First-principles data

## ordered Sn1.5Ge0.5N in P63/mmc, No. 194
PBEsol results
mean atomic volume: 17 A^3/atom

## FePt3Ni2 in P1, P1 order
SevenNet-l3i5 (machine-learned potential) results
mean atomic volume: 14 A^3/atom

## Li2BaSiO4 in I-42m, No. 121, biaxial ε_∥ = +1%, (100) plane
r²SCAN results
mean atomic volume: 12 A^3/atom
experiment: unstrained Li2BaSiO4 (P63cm): volume = 12.55 Å³/atom (298 K, diffraction)

## In4GaPSb4 in R3m
r²SCAN results
mean atomic volume: 32 A^3/atom